{"compound": "MnBaAsCl", "space_group": "No. 8", "system": "(001) in-plane biaxial strain of +1.2%", "method": "HSE06 hybrid DFT", "calculated energy gap [eV]": 1.83}
{"compound": "ZnCdK2As2", "space_group": "No. 187", "method": "HSEsol", "calculated energy gap [eV]": 0.34}
{"compound": "hexagonal GaP", "method": "HSE06 hybrid DFT", "calculated energy gap [eV]": 2.02, "experimental value": "GaP (P63mc): band gap = 2.19 eV (nanostructure, film, 10 K, photoluminescence excitation)"}
{"compound": "layered perovskite TiSr2O4", "system": "uniaxial strain ε = +2% along [100]", "method": "vdW-DF-cx", "calculated energy gap [eV]": 1.94, "experimental value": "unstrained TiSr2O4 (I4/mmm): band gap = 3.52 eV (powder, 295 K, diffuse reflectance)"}
{"compound": "ordered Sn0.125Si0.375Ge0.5", "space_group": "No. 8", "system": "Cm-type order, 38% pairs of dissimilar atoms", "method": "GFN1-xTB (tight binding)", "calculated energy gap [eV]": 0.29}
{"compound": "Al5Cd3", "space_group": "No. 10", "method": "r2SCAN meta-GGA", "calculated energy gap [eV]": 0.00}
{"compound": "InNi2YLu", "space_group": "No. 38", "system": "(100) in-plane biaxial strain of +3%", "method": "GGA-PBEsol", "calculated energy gap [eV]": 0.00}
{"compound": "ordered W0.5Mo0.5O3", "space_group": "No. 85", "method": "RPBE", "calculated energy gap [eV]": 0.60}
{"compound": "YLaMgO4", "space_group": "No. 107", "method": "mBJ", "calculated energy gap [eV]": 4.13}
{"compound": "PbHgO3", "space_group": "No. 155", "system": "+2% biaxial strain in (0001), no Poisson relaxation", "method": "GGA-PBEsol", "calculated energy gap [eV]": 0.00}
{"compound": "Sn2Ba2O5Te", "space_group": "No. 97", "system": "P = 2 GPa", "method": "HSE06 hybrid DFT", "calculated energy gap [eV]": 0.00}
{"compound": "Au2PbS3", "space_group": "Cc", "method": "HSE06@PBE", "calculated energy gap [eV]": 0.85}